Calculated properties

KNaTl2I4 in P2/m, monoclinic, +3% strain along [100], no Poisson relaxation / r²SCAN / calculated smallest direct gap 3.261 eV
gallium(III) oxide (Ga2O3) in Pnma, orthorhombic, constrained to the Sc2O3 lattice / r²SCAN (remark: doubtful: the cells may differ in a second way, such as a distortion that only some of them made, so their differences needn't come from the stated change) / calculated smallest direct gap 1.637 eV; vs expt.: unstrained Ga2O3 (β, monoclinic, C2/m): smallest direct gap 4.76 eV
K2Tl3InBr6 in C2, monoclinic / HSE06 / calculated smallest direct gap 3.372 eV
Zn8SeTe7 in P-42m, tetragonal / evGW0@r2SCAN / calculated smallest direct gap 2.553 eV
magnesium molybdate (MgMoO4) in C2/c, monoclinic / HSE06 / calculated smallest direct gap 4.622 eV / hole mass (harmonic mean over directions) 2.445 m_e; vs expt.: MgMoO4 (C2/m): optical gap 4.97 eV (the energy at which the edge's Urbach tails converge, from 100 to 500 K, by optical absorption, on a single crystal)
Cs2Li3At5 in C2/m, monoclinic, +3.6% (100) biaxial strain, out-of-plane dimension fixed / optB88-vdW / calculated smallest direct gap 2.872 eV
ZrSSe in P21/m, monoclinic, ε_biax = -0.75% in the (100) plane / DD-r2SCANH / calculated smallest direct gap 1.569 eV
Ga4Te3Se in P3m1, trigonal, at 4.5 gigapascals / M08-HX / calculated smallest direct gap 3.566 eV
InAl4P5 in R3m, at 4.5 GPa / r2SCAN+D3(BJ) / calculated smallest direct gap 2.527 eV
GaAlPSb in Pmm2, orthorhombic, ε_biax = +1% in the (010) plane / MS0 / calculated smallest direct gap 0.469 eV
Sr4PbTeSe4 in I4/m, tetragonal / HSE06 / calculated smallest direct gap 2.348 eV
SrTa2S5O in Cm, monoclinic, +2% axial strain in the [001] direction / HSE06 / calculated smallest direct gap 2.098 eV
PbCdSSe in P3m1, trigonal, constrained to the PbHgSSe lattice / LDA / calculated smallest direct gap 1.272 eV
gamma-H2CdO2 / revPBE0 / calculated smallest direct gap 4.400 eV
CsBrF2 in Pnnm, orthorhombic, at 2 gigapascals / DD-r2SCANH / calculated smallest direct gap 7.650 eV
Li2Au2SnPbO4 in C2 / HISS+SOC / calculated smallest direct gap 2.220 eV / hole mass (harmonic mean over directions) 0.506 m_e
HfSnS4 in P3m1, trigonal / HSE06+D3(BJ) / calculated smallest direct gap 2.656 eV
wurtz-stannite copper zinc silicon sulfide, ε_biax = -1.5% in the (001) plane / DD-RSH-CAM / calculated smallest direct gap 3.388 eV; vs expt.: unstrained Cu2ZnSiS4 (wurtz-stannite, Pmn21): smallest direct gap 3.32 eV (300 K)
BaMg3O4 in Cmmm, orthorhombic / HSE06 (remark: doubtful: two programs disagree under PBEsol) / calculated smallest direct gap 3.910 eV
NaF in I4/mmm / HSE06 / calculated smallest direct gap 7.376 eV; vs expt.: NaF (Fm-3m): band gap 11.5 eV (approximate)
SrAlInSnO6 in R3, rhombohedral, +2% (11-20) biaxial strain, out-of-plane dimension fixed / r²SCAN / calculated smallest direct gap 3.387 eV
titanium orthosilicate (TiSiO4) in I-4m2, tetragonal / PBEsol / calculated smallest direct gap 2.434 eV
In4AlAs5 in I-4m2 / GW (G₀W₀@r2SCAN) / calculated smallest direct gap 0.795 eV
zirconium(IV) sulfide (ZrS2) in R-3m, rhombohedral / r²SCAN / calculated smallest direct gap 1.894 eV
MgCd2Zn3Se6 in P3m1, trigonal / HSE06 / calculated smallest direct gap 1.853 eV / hole mass (harmonic mean over directions) 0.440 m_e
Na2AgSb in Cmcm, orthorhombic / HSE06 / calculated smallest direct gap 1.104 eV
Sn2PtSe6 in P-31m, trigonal, +1.5% (0001) biaxial strain, out-of-plane dimension fixed / r2SCAN+rVV10 / calculated smallest direct gap 1.256 eV
B3As2Sb in I-4m2, tetragonal, at 10 gigapascals / PBE0 / calculated smallest direct gap 2.243 eV
rhombohedral molybdenum disulphide, +1.5% axial strain in the [11-20] direction / B3LYP / calculated smallest direct gap 2.577 eV
NaCaLaBr6 in P3, trigonal, constrained to the NaSrLaBr6 lattice / evGW@r2SCAN / calculated smallest direct gap 7.056 eV
K2NiF4-type Rb2MgF4 in I4/mmm, tetragonal / HSE06 / calculated smallest direct gap 8.607 eV
InAlN2 in P3m1, trigonal, ε_biax = -1% in the (11-20) plane / DD-PBE0 / calculated smallest direct gap 2.151 eV; vs expt.: Al0.5In0.5N (alloy, wurtzite, P63mc): optical gap 2.56 eV (film, sputtered on sapphire, degenerate n-type 10^20-10^21 cm-3, Burstein-Moss shifted)